Computed values

In2BaO4 (P2_1/m), (100) biaxial strain, ε = +0.8%
functional: r²SCAN
V/N: 16.0 Å^3/atom
experiment: unstrained In2BaO4 (P21/c): volume 14.68 Å³/atom (diffraction)

Ti2NbAl9 (C2/m), +3% biaxial strain in the (001) plane
functional: r²SCAN
V/N: 16.3 Å^3/atom

Mg3Al2P4 (C2/c), at 6 GPa
functional: GGA-PBEsol
V/N: 17.9 Å^3/atom

FeLuKCl6 (P312)
functional: GGA-PBEsol
V/N: 28.0 Å^3/atom

ordered Hf0.5Zr0.5VSe4 (P2/m), pressurized to 1 GPa
functional: rev-vdW-DF2
V/N: 21.7 Å^3/atom

AgSr5 (P4/mmm), (100) biaxial strain, ε = +2%
functional: HISS
V/N: 50.1 Å^3/atom

PdTl2F3I (Amm2)
functional: HSE06
V/N: 24.2 Å^3/atom

Ni2PdCoSi4 (Pm)
functional: r²SCAN
V/N: 12.5 Å^3/atom

SnNi2Zr (P6_3/mmc)
functional: SevenNet-l3i5 (machine-learned potential)
V/N: 16.3 Å^3/atom
experiment: SnNi2Zr (Fm-3m): volume 15.38 Å³/atom (diffraction)

anticotunnite magnesium silicide, under uniaxial strain of -0.8% in the [001] direction
functional: BEEF-vdW
V/N: 19.6 Å^3/atom
experiment: unstrained Mg2Si (Fm-3m): volume 21.34 Å³/atom (diffraction)

AlLuH6 (R-3m), pressurized to 6 GPa
functional: GGA-PBEsol
V/N: 7.3 Å^3/atom

C14H8ClNO2 (P2_12_12_1), pressurized to 3 GPa
functional: rVV10
V/N: 9.0 Å^3/atom
experiment: C14H8ClNO2 (P212121) at ambient pressure: volume 10.99 Å³/atom (294 K, diffraction)